First-principles data

A sheet of V3Te2 in I4/mmm (2 layers) was studied in r2SCAN+D3(BJ), where its E_vac − E_F equals 3.95 eV.
Within DD-RSH-CAM, substitutional In on the Ca site in CaCrF5 in #15 (1/4 substitution) is found to have a calculated largest energy gap near the Fermi level of 5.520 eV, a calculated energy separation between the highest filled and lowest empty states of 2.071 eV, a total magnetic moment per cell of 13 Bohr magnetons and a highest spin magnetic moment among all atomic sites of 2.993 Bohr magnetons.
Within r2SCAN, substitutional vanadium on the Ca site in CaWO4 in #88 (1/8 substitution) is found to have a total magnetic moment per cell of 3 Bohr magnetons and a highest spin magnetic moment among all atomic sites of 2.349 Bohr magnetons.
In the lab, RbCuCl3 (Pbcn) shows a volume of 25.63 Å³/atom (diffraction). RbCuCl3 in I4/mmm was studied in MACE-MPA-0 (machine-learned potential), where its volume per atom equals 26.0 Å^3/atom.
The (010) surface of Cu2O3 in #43 (t_film = 14.9 Å) was studied in r2SCAN+D3(BJ), where its surface formation energy equals 1.63 J m⁻².
Within PBEsol, Sr2Ga2Al in #12 is found to have an enthalpy of formation of -0.41 eV atom⁻¹.
CdMgHg2S3Se in #6 was studied in PBEsol (remark: doubtful: the gap is so narrow that the bands may be inverted), where its electron effective mass equals 0.04 mₑ.
Within r2SCAN, La2Fe2GeSi in #99 is found to have a DOS within ~0.4 eV of E_F of 0.824 states/eV per atom.
Ni substituting for Fe in Fe3Ge in Pm-3m (1 in 24) was studied in optPBE-vdW (remark: doubtful: it includes the strain energy of another functional's geometry), where its substitution energy E_sub equals -0.14 eV.
Within r2SCAN, the (11-20) surface of Ti4CrAlN2 in P-6m2 (5.9 Å film) (remark: doubtful) is found to have an average nearest-neighbor distance of 2.134 angstrom, a slab thickness d between the centres of the outermost atoms of 4.476 angstrom and a min. internuclear distance of 1.912 angstrom.
Within BEEF-vdW, a neutral Cu interstitial in In2Ga3N5 in I-4m2 (50-atom cell, from the pure elements) (remark: doubtful: it includes the strain energy of another functional's geometry) is found to have a ΔE_f of 4.21 eV.
Within PBEsol, substitutional In on the Ga site in La2Ni2Ga in #15 (1/6 substitution) is found to have a DOS within ~0.4 eV of E_F of 0.759 states/eV per atom.
Substitutional N on the S site in KGdS2 in #166 (12.5% N substitution) was studied in r2SCAN (remark: doubtful), where its total magnetic moment per cell equals 27 Bohr magnetons and its highest spin magnetic moment among all atomic sites equals 7.001 Bohr magnetons.
Within PBEsol, a neutral Hf-on-Mn antisite in Hf4MnFe3 in P4/mmm (32-atom cell, from the pure elements) is found to have a ΔE_f of 2.19 eV.
Within MS0, the (010) surface of CsAsH in C2/m (5.6 Å film) is found to have a calculated bandgap of 1.03 eV.
Within PBEsol, CaAu5GaGe in Imm2 is found to have an enthalpy of formation of -0.33 eV atom⁻¹.
A neutral Sn-site vacancy (site 3 of 4) in SnGeSSe in #6 (32 atoms per supercell, pure elements as reference) was studied in r2SCAN+rVV10 (remark: doubtful: it includes the strain energy of another functional's geometry), where its ΔE_f equals 1.97 eV.
The (110) surface of KNa2Sb in Fm-3m (13.6 Å film) was studied in r2SCAN, where its ionisation energy equals 3.34 eV.
Within RS-DDH, substitutional Br on the Se site in BeAg2GeSe4 in #82 (1/16 substitution) is found to have a calculated largest energy gap near the Fermi level of 0.744 eV, a calculated energy separation between the highest filled and lowest empty states of 0.744 eV, a total magnetic moment per cell of 1 Bohr magnetons and a highest spin magnetic moment among all atomic sites of 0.218 Bohr magnetons.
Within LDA, the (110) surface of IrRhNi2Al4 in P4/mmm (8.3 Å film) (remark: doubtful: it includes the strain energy of another functional's geometry) is found to have a surface formation energy of 2.17 J m⁻².
Substitutional Ge on the Al site in AgCuAl2S4 in #121 (1/8 substitution) was studied in HSE06, where its calculated energy separation between the highest filled and lowest empty states equals 0.000 eV.
Within r2SCAN, substitutional Si on the In site in TlSe-type KInS2 in #140 (1/8 substitution) is found to have a cell length a of 7.792 angstrom, a c-axis lattice parameter of 6.707 angstrom, an average bond length at the dopant site (4 nearest neighbors) of 2.160 angstrom and a relative change in volume per atom of -0.682 %.
Within r2SCAN+rVV10, the (100) surface of BaSrW2O8 in #119 (t_film = 11.8 Å) is found to have an ionisation energy of 7.53 eV.
Within HSE06, a (001)-oriented film of SrIrIn2 (about 8 Å thick, with gallium in place of the outermost indium) (remark: doubtful: this k-mesh is coarse for a metal) is found to have an E_vac − E_F of 3.63 eV.
Within LDA, Ti8Al2C3N3 in #156 is found to have a DOS within ~0.4 eV of E_F of 0.436 states/eV per atom.
Within PET-OMAD-S (machine-learned potential), a neutral Hf-site vacancy (site 2 of 4) in Hf4TaSSe9 in #1 (30 atoms per supercell, pure elements as reference) (remark: doubtful: it includes the strain energy of another functional's geometry) is found to have a ΔE_f of 5.48 eV.
Substitutional Fe on the vanadium site in D022 VAl3 (20% Fe substitution) was studied in SCAN, where its DOS within ~0.4 eV of E_F equals 0.273 states/eV per atom, its electron spin polarization in an energy window around E_F equals 4.10 %, its total magnetic moment per cell equals 2.083 Bohr magnetons and its highest spin magnetic moment among all atomic sites equals 2.356 Bohr magnetons.
EuCd11 in #141 was studied in PBEsol, where its electron spin polarization in an energy window around E_F equals 59.30 % and its highest spin magnetic moment among all atomic sites equals 6.934 Bohr magnetons.
Neutral antisite Sn on the Zn sublattice in Ca4ZnSn2 in #166 (28 atoms per supercell, pure elements as reference) was studied in PBEsol, where its ΔE_f equals 0.00 eV.
Within HISS+SOC, the (100) surface of Ta2Nb in #139 (t_film = 8.2 Å) is found to have an E_vac − E_F of 3.58 eV.
Substitutional Bi on the In site in InSiTe3 in #162 (1/6 substitution) was studied in rVV10, where its substitution energy E_sub equals 0.23 eV.
Substitutional Ge on the As site (site 1 of 5) in In7As5Sb2 in #8 (1/15 substitution) was studied in PBEsol, where its calculated energy separation between the highest filled and lowest empty states equals 0.000 eV.